[vdW-DF2] ordered GaSe₀.₅S₀.₅ in P3m1, trigonal (remark: without LO-TO splitting): highest-frequency Γ mode without LO–TO splitting = 300 cm^-1 [observed: GaSe0.5S0.5 (alloy, layered hexagonal, P63/mmc): highest zone-centre phonon 340 cm⁻¹ (Raman spectroscopy)]
[DFT (PBEsol)] In₄PAs₂Sb in P-4m2, tetragonal (remark: without LO-TO splitting): highest-frequency Γ mode without LO–TO splitting = 287 cm^-1